Relaxed structures from a DFT study of interstitial Ti in MoS2 (P63/mmc)

They can include metastable forms and reference structures, such as a clean host or a free molecule. Learned potentials proposed many of the starting structures, and made any amorphous part.

A periodic cell (Mo18S36Ti, atomic moments summing to 3.4 μB), relaxed in r2SCAN+rVV10 with forces of up to 0.21 eV/Å left:
55
Lattice="9.5196 0 0 4.7598 8.2442 0 0 0 12.4361" pbc="T T T"
Ti 14.249 8.243 0.373
S 1.69 0.993 1.566
S 7.828 1.018 1.581
S 6.333 3.655 1.649
S 9.527 3.696 1.591
S 4.782 6.252 1.551
S 7.969 6.404 1.591
S 11.094 6.405 1.602
S 4.764 0.943 1.656
S 3.197 3.653 1.655
Mo 9.519 1.859 3.137
Mo 6.353 7.313 3.119
Mo 12.704 7.329 3.123
Mo 3.195 1.844 3.23
Mo 6.317 1.853 3.236
Mo 4.764 4.54 3.238
Mo 7.935 4.58 3.173
Mo 11.107 4.577 3.17
Mo 9.521 7.329 3.167
S 1.564 0.895 4.701
S 7.96 0.904 4.704
S 9.522 3.659 4.72
S 4.767 6.441 4.698
S 7.921 6.423 4.706
S 11.133 6.427 4.699
S 4.76 0.892 4.774
S 3.156 3.671 4.773
S 6.371 3.676 4.777
S 3.175 1.833 7.787
S 6.338 1.835 7.782
S 9.523 1.847 7.792
S 4.758 4.562 7.778
S 7.941 4.587 7.801
S 11.099 4.594 7.803
S 6.356 7.327 7.792
S 9.521 7.314 7.798
S 12.687 7.326 7.79
Mo 1.593 0.925 9.336
Mo 4.763 0.913 9.345
Mo 7.927 0.931 9.327
Mo 3.175 3.668 9.346
Mo 6.348 3.667 9.345
Mo 4.767 6.387 9.32
Mo 9.525 3.68 9.356
Mo 7.943 6.415 9.359
Mo 11.107 6.42 9.363
S 3.177 1.831 10.898
S 6.341 1.833 10.898
S 9.513 1.811 10.899
S 4.759 4.57 10.899
S 7.929 4.58 10.914
S 11.112 4.582 10.915
S 6.312 7.33 10.902
S 9.519 7.334 10.918
S 12.732 7.34 10.9

A periodic cell (Mo18S36Ti, charge +4), relaxed in HSE06 with forces of up to 0.16 eV/Å left:
55
Lattice="9.5196 0 0 4.7598 8.2442 0 0 0 12.4361" pbc="T T T"
Ti 4.758 8.241 0.002
S 4.758 0.914 1.592
S 1.603 0.952 1.608
S 7.922 0.962 1.6
S 3.17 3.661 1.592
S 6.349 3.662 1.583
S 9.52 3.678 1.602
S 4.772 6.373 1.577
S 7.946 6.407 1.595
S 11.094 6.405 1.595
Mo 3.185 1.839 3.127
Mo 6.325 1.839 3.122
Mo 4.757 4.559 3.117
Mo 7.923 4.577 3.134
Mo 11.105 4.578 3.135
Mo 6.351 7.323 3.122
Mo 9.516 7.329 3.132
Mo 12.682 7.325 3.113
Mo 9.515 1.855 3.154
S 4.758 6.412 4.64
S 1.596 0.921 4.657
S 4.763 0.926 4.666
S 7.923 0.919 4.653
S 3.184 3.666 4.664
S 6.334 3.662 4.663
S 9.518 3.677 4.674
S 7.925 6.419 4.661
S 11.118 6.423 4.659
S 3.161 1.822 7.77
S 6.353 1.825 7.768
S 9.521 1.833 7.788
S 4.76 4.567 7.756
S 7.946 4.583 7.768
S 11.094 4.578 7.766
S 6.356 7.325 7.777
S 9.516 7.318 7.764
S 12.682 7.323 7.772
Mo 1.598 0.92 9.314
Mo 4.763 0.915 9.297
Mo 7.927 0.922 9.305
Mo 3.174 3.667 9.294
Mo 6.356 3.668 9.295
Mo 9.522 3.684 9.313
Mo 4.764 6.39 9.275
Mo 7.953 6.405 9.308
Mo 11.093 6.405 9.303
S 3.184 1.839 10.834
S 6.334 1.837 10.834
S 4.758 4.567 10.827
S 7.93 4.582 10.847
S 11.109 4.583 10.838
S 6.356 7.285 10.829
S 9.521 7.33 10.838
S 12.677 7.293 10.819
S 9.507 1.867 10.851

A periodic cell (Mo18S36Ti, charge -2), relaxed in HSE06 with forces of up to 0.14 eV/Å left:
55
Lattice="9.5196 0 0 4.7598 8.2442 0 0 0 12.4361" pbc="T T T"
Ti 14.253 8.235 0.587
S 4.803 6.184 1.412
S 1.735 1 1.497
S 7.794 1.006 1.56
S 7.959 6.415 1.645
S 4.766 0.94 1.69
S 9.525 3.649 1.653
S 3.199 3.659 1.673
S 6.334 3.658 1.675
S 11.117 6.421 1.665
Mo 6.321 7.363 3.116
Mo 9.506 1.773 3.162
Mo 3.192 1.857 3.227
Mo 6.309 1.863 3.246
Mo 4.764 4.543 3.238
Mo 7.923 4.565 3.189
Mo 11.116 4.561 3.178
Mo 9.521 7.331 3.188
Mo 12.726 7.403 3.153
S 1.575 0.896 4.694
S 7.933 0.926 4.726
S 9.523 3.633 4.694
S 7.898 6.424 4.679
S 11.148 6.419 4.685
S 4.77 6.458 4.667
S 4.749 0.895 4.766
S 3.156 3.679 4.753
S 6.359 3.688 4.761
S 3.187 1.845 7.8
S 6.339 1.847 7.792
S 9.52 1.831 7.782
S 4.758 4.579 7.794
S 7.956 4.593 7.816
S 11.082 4.593 7.818
S 6.351 7.333 7.796
S 9.525 7.308 7.809
S 12.686 7.326 7.788
Mo 1.581 0.925 9.326
Mo 4.78 0.9 9.327
Mo 7.936 0.919 9.316
Mo 9.518 3.646 9.34
Mo 3.165 3.69 9.335
Mo 6.358 3.681 9.331
Mo 4.758 6.415 9.323
Mo 7.935 6.423 9.343
Mo 11.117 6.419 9.355
S 9.511 1.728 10.927
S 3.186 1.839 10.854
S 6.348 1.839 10.852
S 4.76 4.575 10.855
S 7.938 4.585 10.88
S 11.1 4.575 10.895
S 9.52 7.33 10.889
S 6.296 7.359 10.896
S 12.754 7.367 10.902

A periodic cell (Mo18S36Ti, charge +4), relaxed in DD-RSH-CAM:
55
Lattice="9.5196 0 0 4.7598 8.2442 0 0 0 12.4361" pbc="T T T"
Ti 9.518 0.003 0.013
S 1.625 0.94 1.498
S 4.758 0.917 1.536
S 7.891 0.946 1.489
S 3.168 3.669 1.534
S 6.354 3.672 1.522
S 9.523 3.699 1.533
S 4.763 6.368 1.491
S 7.96 6.406 1.535
S 11.084 6.405 1.538
Mo 6.331 1.843 3.048
Mo 9.513 1.845 3.03
Mo 4.759 4.562 3.049
Mo 6.353 7.319 3.033
Mo 12.681 7.324 3.033
Mo 3.18 1.839 3.053
Mo 7.925 4.578 3.07
Mo 11.106 4.579 3.076
Mo 9.517 7.333 3.077
S 1.577 0.916 4.568
S 4.763 0.936 4.605
S 7.939 0.919 4.569
S 3.186 3.664 4.606
S 6.337 3.661 4.604
S 9.517 3.651 4.597
S 4.761 6.42 4.569
S 7.917 6.422 4.6
S 11.126 6.427 4.602
S 3.154 1.818 7.825
S 6.361 1.823 7.828
S 4.762 4.591 7.83
S 7.944 4.584 7.828
S 11.091 4.581 7.826
S 9.516 7.307 7.826
S 9.518 1.827 7.859
S 6.342 7.324 7.859
S 12.699 7.327 7.861
Mo 1.598 0.92 9.392
Mo 4.762 0.911 9.352
Mo 7.926 0.925 9.394
Mo 3.172 3.665 9.353
Mo 6.354 3.666 9.359
Mo 9.52 3.681 9.383
Mo 4.766 6.398 9.395
Mo 7.947 6.401 9.383
Mo 11.099 6.405 9.379
S 3.194 1.839 10.889
S 6.32 1.838 10.893
S 9.517 1.868 10.937
S 4.756 4.547 10.895
S 7.924 4.572 10.909
S 11.111 4.575 10.897
S 6.378 7.303 10.939
S 9.521 7.328 10.894
S 12.663 7.307 10.931

A periodic cell (Mo18S36Ti, charge +4), relaxed in DD-RSH-CAM with forces of up to 0.16 eV/Å left:
55
Lattice="9.5196 0 0 4.7598 8.2442 0 0 0 12.4361" pbc="T T T"
Ti 4.758 8.242 0.002
S 4.758 0.915 1.593
S 1.606 0.955 1.611
S 7.92 0.963 1.602
S 3.171 3.661 1.593
S 6.349 3.662 1.584
S 9.521 3.678 1.603
S 4.771 6.372 1.579
S 7.947 6.407 1.596
S 11.094 6.405 1.595
Mo 3.186 1.839 3.128
Mo 6.325 1.839 3.123
Mo 4.757 4.559 3.117
Mo 7.923 4.576 3.135
Mo 11.105 4.577 3.136
Mo 6.351 7.323 3.122
Mo 9.516 7.329 3.133
Mo 12.681 7.324 3.114
Mo 9.515 1.854 3.154
S 4.758 6.413 4.64
S 1.596 0.921 4.657
S 4.763 0.926 4.667
S 7.923 0.919 4.653
S 3.185 3.667 4.665
S 6.334 3.662 4.663
S 9.519 3.677 4.674
S 7.925 6.419 4.66
S 11.118 6.423 4.659
S 3.161 1.822 7.77
S 6.353 1.825 7.768
S 9.521 1.832 7.789
S 4.76 4.567 7.755
S 7.945 4.583 7.767
S 11.093 4.578 7.766
S 6.356 7.325 7.776
S 9.515 7.318 7.763
S 12.682 7.323 7.772
Mo 1.599 0.92 9.313
Mo 4.763 0.915 9.296
Mo 7.927 0.922 9.306
Mo 3.173 3.667 9.293
Mo 6.356 3.668 9.295
Mo 9.522 3.684 9.313
Mo 4.764 6.391 9.275
Mo 7.954 6.405 9.307
Mo 11.092 6.405 9.302
S 3.184 1.839 10.833
S 6.333 1.838 10.833
S 9.509 1.868 10.849
S 4.758 4.567 10.826
S 7.93 4.582 10.846
S 11.108 4.583 10.837
S 6.358 7.284 10.826
S 9.521 7.33 10.837
S 12.674 7.291 10.817

A periodic cell (Mo18S36Ti, charge +3, net moment 1 μB), relaxed in DD-RSH-CAM:
55
Lattice="9.5196 0 0 4.7598 8.2442 0 0 0 12.4361" pbc="T T T"
Ti 14.276 8.243 0
S 1.614 0.933 1.593
S 4.754 0.916 1.585
S 7.912 0.956 1.572
S 3.167 3.667 1.583
S 6.348 3.67 1.575
S 9.519 3.685 1.588
S 4.783 6.382 1.577
S 7.946 6.409 1.591
S 11.091 6.409 1.586
Mo 3.183 1.841 3.114
Mo 6.326 1.841 3.105
Mo 9.516 1.848 3.118
Mo 4.755 4.561 3.106
Mo 7.924 4.577 3.123
Mo 11.104 4.58 3.123
Mo 6.357 7.32 3.123
Mo 9.516 7.331 3.124
Mo 12.683 7.325 3.098
S 1.591 0.924 4.646
S 7.927 0.919 4.634
S 4.754 6.41 4.637
S 4.763 0.929 4.656
S 3.18 3.667 4.657
S 6.333 3.66 4.654
S 9.518 3.667 4.657
S 7.932 6.414 4.661
S 11.12 6.424 4.651
S 3.159 1.821 7.778
S 6.347 1.831 7.769
S 9.524 1.835 7.792
S 4.761 4.578 7.772
S 7.946 4.585 7.776
S 11.098 4.577 7.773
S 6.353 7.325 7.795
S 9.516 7.315 7.773
S 12.688 7.32 7.784
Mo 1.596 0.919 9.329
Mo 4.763 0.913 9.305
Mo 7.922 0.924 9.306
Mo 3.175 3.664 9.307
Mo 6.355 3.667 9.307
Mo 9.524 3.683 9.324
Mo 4.764 6.396 9.311
Mo 7.952 6.403 9.325
Mo 11.096 6.403 9.316
S 3.188 1.835 10.843
S 6.333 1.835 10.839
S 4.76 4.56 10.841
S 11.112 4.577 10.847
S 9.524 7.328 10.845
S 12.666 7.312 10.835
S 9.498 1.86 10.852
S 7.931 4.575 10.855
S 6.365 7.291 10.857

A periodic cell (Mo18S36Ti, charge +2, net moment 2 μB), relaxed in DD-RSH-CAM:
55
Lattice="9.5196 0 0 4.7598 8.2442 0 0 0 12.4361" pbc="T T T"
S 4.76 0.922 1.623
S 7.909 0.934 1.649
S 3.174 3.669 1.621
S 6.347 3.669 1.615
S 9.52 3.673 1.625
S 7.937 6.415 1.626
S 11.105 6.416 1.628
S 1.612 0.933 1.653
S 4.761 6.389 1.65
Mo 3.186 1.843 3.156
Mo 6.328 1.844 3.154
Mo 9.515 1.846 3.172
Mo 4.758 4.562 3.154
Mo 7.928 4.579 3.156
Mo 11.103 4.58 3.157
Mo 6.354 7.321 3.174
Mo 9.516 7.33 3.158
Mo 12.677 7.322 3.175
S 1.598 0.927 4.692
S 4.762 0.925 4.694
S 7.923 0.927 4.693
S 3.178 3.668 4.694
S 6.343 3.666 4.693
S 9.519 3.673 4.694
S 4.76 6.404 4.694
S 7.938 6.412 4.696
S 11.102 6.413 4.697
S 3.177 1.831 7.733
S 6.341 1.832 7.734
S 9.518 1.841 7.735
S 4.76 4.571 7.736
S 7.936 4.579 7.736
S 11.101 4.576 7.736
S 6.356 7.317 7.736
S 9.517 7.319 7.736
S 12.681 7.317 7.737
Mo 1.601 0.922 9.255
Mo 4.763 0.914 9.271
Mo 7.924 0.923 9.255
Mo 3.175 3.664 9.272
Mo 6.351 3.665 9.274
Mo 9.521 3.682 9.275
Mo 4.764 6.398 9.258
Mo 7.951 6.4 9.275
Mo 11.093 6.401 9.274
S 3.174 1.828 10.801
S 6.342 1.829 10.803
S 9.518 1.855 10.779
S 4.758 4.571 10.804
S 7.932 4.575 10.815
S 11.105 4.575 10.808
S 6.37 7.311 10.781
S 9.519 7.322 10.807
S 12.667 7.311 10.777
Ti -0.001 0 12.433

A periodic cell (Mo18S36Ti, charge +1, net moment 3 μB), relaxed in DD-RSH-CAM:
55
Lattice="9.5196 0 0 4.7598 8.2442 0 0 0 12.4361" pbc="T T T"
S 4.759 0.92 1.634
S 3.172 3.667 1.632
S 6.349 3.67 1.625
S 9.517 3.667 1.641
S 7.935 6.414 1.642
S 11.103 6.415 1.645
S 1.587 0.924 1.679
S 7.937 0.926 1.686
S 4.764 6.422 1.692
Mo 3.19 1.844 3.172
Mo 6.326 1.844 3.164
Mo 9.523 1.858 3.207
Mo 4.758 4.559 3.163
Mo 7.928 4.578 3.17
Mo 11.098 4.575 3.171
Mo 6.376 7.322 3.209
Mo 9.512 7.327 3.173
Mo 12.654 7.318 3.209
S 1.608 0.933 4.724
S 4.765 0.924 4.703
S 7.918 0.935 4.718
S 3.18 3.67 4.704
S 6.342 3.665 4.702
S 9.519 3.685 4.717
S 4.762 6.399 4.713
S 7.951 6.402 4.722
S 11.083 6.401 4.721
S 3.196 1.843 7.709
S 6.327 1.843 7.707
S 9.517 1.845 7.716
S 4.76 4.559 7.712
S 7.937 4.58 7.727
S 11.099 4.575 7.725
S 6.361 7.309 7.711
S 9.514 7.321 7.726
S 12.671 7.311 7.706
Mo 1.625 0.926 9.22
Mo 7.903 0.922 9.22
Mo 4.756 6.386 9.223
Mo 4.767 0.917 9.257
Mo 3.181 3.669 9.258
Mo 6.351 3.667 9.259
Mo 9.521 3.686 9.267
Mo 7.953 6.4 9.266
Mo 11.089 6.401 9.257
S 9.515 1.822 10.737
S 6.342 7.318 10.743
S 3.176 1.83 10.784
S 6.344 1.83 10.788
S 4.761 4.577 10.788
S 7.93 4.574 10.804
S 11.107 4.577 10.797
S 9.52 7.324 10.796
S 12.691 7.32 10.75
Ti -0.001 0 12.433

A periodic cell (Mo18S36Ti, net moment 4 μB), relaxed in DD-RSH-CAM with forces of up to 0.17 eV/Å left:
55
Lattice="9.5196 0 0 4.7598 8.2442 0 0 0 12.4361" pbc="T T T"
S 6.357 3.698 1.423
S 7.908 6.38 1.436
S 11.12 6.356 1.448
S 1.594 0.905 1.466
S 4.782 0.888 1.471
S 7.943 0.896 1.459
S 3.186 3.638 1.469
S 9.522 3.639 1.47
S 4.778 6.383 1.452
Mo 3.171 1.816 2.998
Mo 9.531 1.817 3.001
Mo 6.37 1.921 2.963
Mo 11.109 4.531 3.001
Mo 4.779 4.563 3
Mo 7.924 4.569 2.999
Mo 9.489 7.229 2.96
Mo 6.347 7.305 2.997
Mo 12.709 7.267 2.965
S 1.598 0.902 4.53
S 4.785 0.878 4.458
S 7.943 0.884 4.489
S 3.19 3.639 4.535
S 9.521 3.642 4.533
S 4.766 6.394 4.528
S 7.926 6.393 4.541
S 11.123 6.372 4.5
S 6.358 3.682 4.563
Ti 11.081 8.239 6.183
S 3.156 1.84 7.804
S 9.524 1.832 7.815
S 6.36 1.858 7.844
S 11.108 4.547 7.794
S 4.758 4.58 7.809
S 7.94 4.591 7.817
S 6.36 7.324 7.816
S 9.539 7.341 7.879
S 12.714 7.336 7.854
Mo 1.592 0.921 9.348
Mo 3.163 3.657 9.345
Mo 6.352 3.692 9.348
Mo 9.534 3.662 9.349
Mo 4.784 6.407 9.347
Mo 4.731 0.993 9.379
Mo 7.962 0.953 9.376
Mo 11.149 6.324 9.376
Mo 7.936 6.412 9.351
S 3.149 1.847 10.902
S 9.536 1.84 10.897
S 6.358 1.861 10.894
S 11.111 4.536 10.911
S 4.759 4.582 10.879
S 7.939 4.59 10.882
S 6.359 7.323 10.884
S 9.546 7.341 10.875
S 12.714 7.331 10.886

A periodic cell (Mo18S36Ti, charge -1, net moment 3 μB), relaxed in DD-RSH-CAM with forces of up to 0.10 eV/Å left:
55
Lattice="9.5196 0 0 4.7598 8.2442 0 0 0 12.4361" pbc="T T T"
Ti 0.009 0.009 0.453
S 1.779 1.003 1.512
S 7.766 0.994 1.512
S 4.757 6.253 1.538
S 9.519 3.659 1.631
S 7.961 6.42 1.611
S 11.076 6.392 1.62
S 4.784 0.956 1.69
S 3.189 3.661 1.682
S 6.323 3.662 1.665
Mo 9.581 1.75 3.103
Mo 12.69 7.332 3.1
Mo 6.35 7.36 3.1
Mo 3.203 1.845 3.233
Mo 4.761 4.541 3.239
Mo 7.896 4.596 3.169
Mo 11.091 4.572 3.167
Mo 9.518 7.328 3.165
Mo 6.317 1.883 3.251
S 1.593 0.892 4.693
S 7.971 0.905 4.656
S 9.496 3.608 4.654
S 7.905 6.437 4.673
S 11.132 6.426 4.668
S 4.764 6.457 4.655
S 4.773 0.891 4.759
S 3.141 3.683 4.754
S 6.369 3.694 4.766
S 3.17 1.829 7.817
S 6.339 1.838 7.814
S 9.525 1.853 7.836
S 4.758 4.573 7.812
S 7.936 4.589 7.831
S 11.1 4.593 7.834
S 6.361 7.327 7.834
S 9.527 7.309 7.833
S 12.678 7.316 7.822
Mo 4.762 0.911 9.348
Mo 7.921 0.919 9.338
Mo 6.348 3.674 9.347
Mo 4.763 6.396 9.338
Mo 1.605 0.924 9.351
Mo 3.179 3.669 9.35
Mo 9.521 3.702 9.372
Mo 7.95 6.407 9.373
Mo 11.105 6.41 9.375
S 3.18 1.833 10.879
S 6.339 1.838 10.869
S 9.514 1.814 10.887
S 4.76 4.571 10.873
S 7.92 4.579 10.899
S 11.116 4.579 10.898
S 6.327 7.332 10.884
S 9.524 7.331 10.898
S 12.719 7.339 10.891

A periodic cell (Mo18S36Ti, net moment 2 μB), relaxed in DD-RSH-CAM:
55
Lattice="9.5196 0 0 4.7598 8.2442 0 0 0 12.4361" pbc="T T T"
Ti 0.029 0.021 0.484
S 1.761 1.014 1.529
S 7.788 0.993 1.539
S 4.755 6.251 1.54
S 9.528 3.669 1.63
S 7.951 6.414 1.625
S 11.081 6.398 1.629
S 4.769 0.946 1.687
S 3.196 3.661 1.68
S 6.337 3.66 1.667
Mo 9.537 1.791 3.119
Mo 12.691 7.331 3.114
Mo 6.335 7.357 3.116
Mo 3.199 1.853 3.235
Mo 6.321 1.86 3.238
Mo 4.767 4.54 3.235
Mo 7.924 4.576 3.176
Mo 11.102 4.575 3.172
Mo 9.516 7.324 3.171
S 1.575 0.905 4.686
S 7.96 0.902 4.672
S 9.515 3.626 4.677
S 4.765 6.447 4.666
S 7.902 6.427 4.677
S 11.13 6.425 4.679
S 4.766 0.89 4.757
S 3.153 3.683 4.757
S 6.374 3.681 4.757
S 3.172 1.829 7.805
S 6.342 1.834 7.803
S 9.521 1.845 7.817
S 4.759 4.573 7.802
S 7.945 4.59 7.827
S 11.098 4.589 7.824
S 6.355 7.324 7.815
S 9.522 7.313 7.823
S 12.679 7.321 7.805
Mo 1.593 0.918 9.341
Mo 4.764 0.915 9.342
Mo 7.929 0.914 9.33
Mo 3.174 3.668 9.342
Mo 6.353 3.669 9.343
Mo 4.756 6.41 9.329
Mo 9.529 3.678 9.367
Mo 7.941 6.421 9.367
Mo 11.11 6.418 9.364
S 3.177 1.832 10.879
S 6.345 1.832 10.872
S 9.513 1.808 10.885
S 4.759 4.575 10.87
S 7.925 4.579 10.891
S 11.117 4.58 10.895
S 6.319 7.336 10.888
S 9.523 7.337 10.897
S 12.717 7.341 10.885

A periodic cell (Mo18S36Ti, charge -2), relaxed in DD-RSH-CAM with forces of up to 0.14 eV/Å left:
55
Lattice="9.5196 0 0 4.7598 8.2442 0 0 0 12.4361" pbc="T T T"
Ti 14.253 8.236 0.585
S 4.801 6.186 1.412
S 1.735 1 1.495
S 7.794 1.004 1.561
S 7.959 6.415 1.646
S 4.766 0.94 1.689
S 9.525 3.65 1.653
S 3.2 3.66 1.673
S 6.335 3.658 1.675
S 11.116 6.42 1.666
Mo 6.321 7.363 3.116
Mo 9.507 1.772 3.159
Mo 3.192 1.859 3.227
Mo 6.309 1.864 3.247
Mo 4.766 4.545 3.237
Mo 7.922 4.565 3.189
Mo 11.116 4.56 3.178
Mo 9.52 7.332 3.188
Mo 12.725 7.4 3.153
S 1.575 0.896 4.694
S 7.934 0.925 4.725
S 9.523 3.632 4.693
S 7.898 6.424 4.679
S 11.147 6.419 4.686
S 4.77 6.46 4.668
S 4.749 0.896 4.767
S 3.158 3.68 4.754
S 6.359 3.688 4.761
S 3.186 1.844 7.799
S 6.339 1.846 7.791
S 9.52 1.831 7.782
S 4.758 4.578 7.794
S 7.956 4.592 7.818
S 11.082 4.593 7.82
S 6.35 7.332 7.795
S 9.526 7.306 7.81
S 12.687 7.326 7.787
Mo 1.581 0.924 9.325
Mo 4.779 0.901 9.327
Mo 7.935 0.919 9.314
Mo 9.52 3.645 9.342
Mo 3.165 3.689 9.335
Mo 6.357 3.679 9.331
Mo 4.758 6.416 9.323
Mo 7.934 6.425 9.343
Mo 11.118 6.42 9.356
S 9.51 1.729 10.925
S 3.184 1.838 10.855
S 6.348 1.837 10.853
S 4.76 4.575 10.856
S 7.938 4.585 10.879
S 11.102 4.575 10.895
S 9.52 7.331 10.889
S 6.296 7.359 10.898
S 12.754 7.368 10.904

A periodic cell (Mo18S36Ti, charge -2, net moment 2 μB), relaxed in HSE06 with forces of up to 0.12 eV/Å left:
55
Lattice="9.5196 0 0 4.7598 8.2442 0 0 0 12.4361" pbc="T T T"
Ti 9.464 0.017 0.006
S 1.651 0.904 1.61
S 4.75 0.906 1.614
S 3.168 3.668 1.629
S 6.33 3.711 1.595
S 9.505 3.654 1.637
S 4.796 6.402 1.635
S 7.944 6.417 1.616
S 11.109 6.408 1.636
S 7.887 0.94 1.666
Mo 3.19 1.827 3.155
Mo 9.6 1.79 3.164
Mo 6.231 1.932 3.159
Mo 4.762 4.586 3.152
Mo 7.887 4.608 3.153
Mo 11.103 4.57 3.157
Mo 6.39 7.323 3.176
Mo 9.501 7.317 3.156
Mo 12.722 7.271 3.179
S 7.895 0.945 4.648
S 1.631 0.91 4.72
S 4.749 0.903 4.701
S 3.171 3.667 4.686
S 6.33 3.713 4.707
S 9.497 3.65 4.673
S 4.79 6.409 4.707
S 7.947 6.411 4.705
S 11.101 6.407 4.689
S 3.22 1.853 7.702
S 6.304 1.856 7.698
S 4.761 4.529 7.704
S 11.108 4.571 7.743
S 9.516 7.32 7.747
S 9.522 1.819 7.762
S 7.929 4.576 7.75
S 6.334 7.327 7.768
S 12.708 7.328 7.758
Mo 7.827 0.985 9.245
Mo 4.768 0.939 9.275
Mo 1.702 0.979 9.252
Mo 6.322 3.648 9.279
Mo 3.202 3.652 9.277
Mo 9.521 3.68 9.276
Mo 4.766 6.282 9.259
Mo 7.946 6.401 9.28
Mo 11.094 6.398 9.271
S 9.52 1.821 10.748
S 3.209 1.846 10.838
S 6.316 1.845 10.841
S 4.759 4.535 10.848
S 7.928 4.572 10.81
S 11.108 4.575 10.803
S 6.337 7.333 10.766
S 9.523 7.322 10.801
S 12.691 7.33 10.758

A periodic cell (Mo18S36Ti, charge -2, net moment 4 μB), relaxed in DD-RSH-CAM with forces of up to 0.21 eV/Å left:
55
Lattice="9.5196 0 0 4.7598 8.2442 0 0 0 12.4361" pbc="T T T"
Ti 14.186 8.223 0.002
S 1.651 0.906 1.626
S 4.749 0.913 1.62
S 3.163 3.672 1.633
S 6.324 3.696 1.608
S 7.947 6.419 1.626
S 11.105 6.41 1.646
S 7.895 0.935 1.695
S 9.5 3.652 1.652
S 4.814 6.415 1.671
Mo 3.194 1.833 3.163
Mo 9.599 1.781 3.181
Mo 6.229 1.922 3.164
Mo 4.76 4.585 3.154
Mo 7.874 4.606 3.163
Mo 11.101 4.572 3.166
Mo 6.407 7.332 3.195
Mo 9.495 7.332 3.166
Mo 12.733 7.269 3.19
S 1.638 0.917 4.734
S 4.749 0.91 4.709
S 7.896 0.936 4.663
S 3.169 3.676 4.693
S 6.321 3.701 4.708
S 9.491 3.654 4.681
S 4.8 6.408 4.718
S 7.957 6.409 4.72
S 11.097 6.411 4.696
S 3.226 1.859 7.697
S 6.306 1.857 7.696
S 4.763 4.529 7.697
S 7.928 4.575 7.741
S 11.105 4.568 7.733
S 9.514 7.324 7.737
S 12.703 7.328 7.737
S 9.523 1.82 7.751
S 6.339 7.327 7.755
Mo 1.706 0.981 9.241
Mo 7.834 0.98 9.235
Mo 4.766 6.289 9.24
Mo 4.769 0.939 9.268
Mo 3.201 3.656 9.269
Mo 6.327 3.651 9.272
Mo 9.518 3.683 9.267
Mo 7.948 6.398 9.271
Mo 11.092 6.397 9.255
S 9.523 1.811 10.736
S 6.329 7.335 10.75
S 12.688 7.325 10.717
S 6.32 1.845 10.83
S 3.213 1.85 10.828
S 4.761 4.543 10.833
S 7.929 4.572 10.803
S 11.104 4.577 10.793
S 9.524 7.32 10.792

A periodic cell (Mo18S36Ti, charge +1, net moment 3 μB), relaxed in DD-RSH-CAM:
{"group": "P-1", "cell": {"a": 9.52, "b": 9.52, "c": 12.436, "alpha": 90.0, "beta": 90.0, "gamma": 120.0}, "sites": [["Mo", "2i", 0.0523, 0.2768, 0.755], ["Mo", "2i", 0.0548, 0.9445, 0.7554], ["Mo", "2i", 0.0548, 0.612, 0.7555], ["Mo", "2i", 0.2739, 0.3872, 0.242], ["Mo", "2i", 0.2772, 0.723, 0.2446], ["Mo", "2i", 0.2772, 0.0527, 0.245], ["Mo", "2i", 0.3845, 0.6123, 0.7582], ["Mo", "2i", 0.3864, 0.2752, 0.7581], ["Mo", "2i", 0.3879, 0.9454, 0.7555], ["S", "2i", 0.053, 0.276, 0.1198], ["S", "2i", 0.0546, 0.2771, 0.3683], ["S", "2i", 0.0556, 0.9445, 0.3688], ["S", "2i", 0.0556, 0.6111, 0.1213], ["S", "2i", 0.0557, 0.6108, 0.3683], ["S", "2i", 0.056, 0.944, 0.1213], ["S", "2i", 0.275, 0.3875, 0.8798], ["S", "2i", 0.2763, 0.7241, 0.88], ["S", "2i", 0.2764, 0.054, 0.8797], ["S", "2i", 0.2766, 0.388, 0.6354], ["S", "2i", 0.2774, 0.0559, 0.6323], ["S", "2i", 0.2775, 0.723, 0.6324], ["S", "2i", 0.388, 0.6121, 0.1202], ["S", "2i", 0.3882, 0.2761, 0.121], ["S", "2i", 0.3884, 0.9441, 0.1211], ["S", "2i", 0.3888, 0.944, 0.3682], ["S", "2i", 0.3892, 0.2777, 0.3638], ["S", "2i", 0.3894, 0.6123, 0.3646], ["Ti", "1h", 0.5, 0.5, 0.5]]}
